{"compound": "Sc3Ta2NbC6", "system": "(010) film, about 14 Å thick ({11-20} on the underlying hexagonal axes)", "method": "HISS", "WF [eV]": 3.98}
{"compound": "YCuS2", "space_group": "P3m1, No. 156", "system": "(11-20) surface plane, slab thickness = 5.8 Å", "method": "GW (G0W0 from PBE)", "theoretical energy band gap [eV]": 2.65}
{"compound": "Zr2Ti2VC5", "space_group": "R-3m, No. 166", "system": "P_C defect (next to 3 Ti and 3 Zr), substituted fraction x = 1/20", "method": "PBEsol", "electronic DOS in a window of about ±0.4 eV centered on the Fermi energy [states/eV per atom]": 0.273}
{"compound": "Bi3TaO7", "space_group": "C222_1, No. 20", "system": "W_Ta defect, substituted fraction x = 1/4", "method": "PBEsol", "remark": "doubtful: differences from other cells or methods may come from unequal k-meshes, smearings or other settings", "max. atomic spin moment m_s [μB]": 0.323}
{"compound": "RuRhPt2Al4", "space_group": "P4mm, No. 99", "system": "(110) surface plane, slab thickness = 4.3 Å", "method": "r2SCAN", "WF [eV]": 4.95}
{"compound": "CaY3Zr2N6", "space_group": "C2/m, No. 12", "method": "r2SCAN", "E_form [eV per atom]": -1.89}
{"compound": "SrMg4", "space_group": "I4/m, No. 87", "system": "(001) surface plane, slab thickness = 10.6 Å", "method": "PBEsol", "WF [eV]": 3.33}
{"compound": "Rb2NbF2Br4", "space_group": "C2/m", "system": "(110) surface, 11.9 Å film", "method": "v2-sregTM", "remark": "doubtful: a missing or small moment may come from starting with too little spin, or none", "electronic DOS in a window of about ±0.2 eV centered on the Fermi energy [states/eV per atom]": 0.552}
{"compound": "Zn2TaN3", "space_group": "Cmc21", "system": "(100) surface, 4.9 Å film", "method": "PBEsol", "surface formation energy [J m⁻²]": 1.12}
{"compound": "BaSbSe2F", "space_group": "P21/c", "method": "HSE06+D3(BJ)", "theoretical width of the largest electronic gap close to E_F [eV]": 1.966, "theoretical electronic gap between occupied and empty levels [eV]": 1.966}
{"compound": "Nb2CN", "space_group": "Cmc2_1, No. 36", "method": "HSE06", "electronic DOS in a window of about ±0.4 eV centered on the Fermi energy [states/eV per atom]": 0.412}
{"compound": "Ba2LaNbO6", "space_group": "C2/m, No. 12", "method": "DSH", "theoretical width of the largest electronic gap close to E_F [eV]": 5.756, "theoretical electronic gap between occupied and empty levels [eV]": 5.756}
{"compound": "Ag4Hg2SiGeS8", "space_group": "Pm, No. 6", "method": "PBEsol", "volume per atom [A^3/atom]": 22.1}
{"compound": "CuAu-type copper indium sulfide", "system": "Sb_In defect, 25% Sb substitution", "method": "B1WC", "theoretical width of the largest electronic gap close to E_F [eV]": 0.622, "theoretical electronic gap between occupied and empty levels [eV]": 0.622, "observed": "undoped CuInS2 (chalcopyrite, I-42d): band gap = 1.55 eV (single crystal, optical absorption)"}
{"compound": "nickel dichloride (NiCl2)", "space_group": "P6_3mc, No. 186", "system": "free-standing 2D crystal, 1-layer slab", "method": "HSE06", "max. atomic spin moment m_s [μB]": 1.604}
{"compound": "ZrNi5Al4", "space_group": "P4/mmm, No. 123", "system": "neutral Vac_Ni defect (site 2 of 3), 40 atoms per supercell", "method": "PBEsol", "electronic DOS in a window of about ±0.4 eV centered on the Fermi energy [states/eV per atom]": 0.579}
{"compound": "Fe3CoPd4Mn4Ni4", "space_group": "P2/m", "method": "PBEsol", "remark": "doubtful", "volume per atom [A^3/atom]": 12.0}
{"compound": "DyNbO4", "space_group": "C2/c", "system": "(010) surface, 5.5 Å film", "method": "mBEEF", "electron affinity χ [eV]": 6.21}
{"compound": "Hf4C3S", "space_group": "R-3m, No. 166", "system": "neutral C_S defect, 32-atom cell, μ_i = μ_i(pure element)", "method": "HSE06", "remark": "doubtful: it includes the strain energy of another functional's geometry", "energy of formation [eV]": 2.18}
{"compound": "Hf5TiRh4", "space_group": "P4/mmm", "method": "PET-OMat-S (machine-learned potential)", "lowest zone-center optical phonon frequency (negative if imaginary) [cm^-1]": 40.61}
{"compound": "ScNi2AsO6", "space_group": "R3", "system": "Ti substituting for Sc, 1 in 4", "method": "PBEsol+U", "total spin moment per cell [μB]": 1, "max. atomic spin moment m_s [μB]": 1.714}
{"compound": "Li3PO4", "space_group": "I-42m", "method": "DSH", "theoretical energy band gap [eV]": 10.44, "observed": "Li3PO4 (Pnma): optical gap = 8.37 eV (single crystal, 78 K, optical absorption edge at K = 100 cm-1)"}
{"compound": "VAuNi4", "space_group": "F-43m", "method": "r2SCAN", "remark": "doubtful: the average over energy may be far from the value at the Fermi level itself, and can even change the other way", "electronic DOS in a window of about ±0.4 eV centered on the Fermi energy [states/eV per atom]": 1.122}
{"compound": "ordered Hf0.75Zr0.25Si2", "space_group": "Cm, No. 8", "method": "WC", "electronic DOS in a window of about ±0.4 eV centered on the Fermi energy [states/eV per atom]": 0.294}
{"compound": "Sr2PdSn3", "space_group": "Fmmm, No. 69", "system": "Li_Pd defect, substituted fraction x = 1/4", "method": "r2SCAN", "electronic DOS in a window of about ±0.4 eV centered on the Fermi energy [states/eV per atom]": 0.398}
{"compound": "MgLaNi2Ga2", "space_group": "P-3m1, No. 164", "system": "(11-20) surface plane, slab thickness = 6.3 Å", "method": "r2SCAN", "electronic DOS in a window of about ±0.2 eV centered on the Fermi energy [states/eV per atom]": 0.775}
{"compound": "MgGa2Te4", "space_group": "R-3m, No. 166", "system": "free-standing 2D crystal, 1-layer slab", "method": "LDA", "electron affinity χ [eV]": 4.55}
{"compound": "Mn6Al11Tl", "space_group": "Amm2, No. 38", "system": "mid pair", "method": "HSE03", "remark": "not the ground state; doubtful: it includes the strain energy of another functional's geometry", "pair binding energy (negative = bound) [eV]": -0.247}
{"compound": "Sc2HfN3", "space_group": "P-3m1, No. 164", "system": "C_N defect (next to 3 Hf and 3 Sc), substituted fraction x = 1/12", "method": "PBEsol", "electronic DOS in a window of about ±0.4 eV centered on the Fermi energy [states/eV per atom]": 0.156}
{"compound": "Mg4YCu2", "space_group": "R-3m", "system": "neutral C interstitial, 28-atom cell, from the pure elements", "method": "PBEsol", "energy of formation [eV]": 0.97}
{"compound": "SrPd2InSi", "space_group": "P4/nmm, No. 129", "method": "r2SCAN+SOC", "electronic DOS in a window of about ±0.2 eV centered on the Fermi energy [states/eV per atom]": 0.545}
{"compound": "Ni5AgAu2In16", "space_group": "I222", "method": "r2SCAN", "volume per atom [A^3/atom]": 19.7}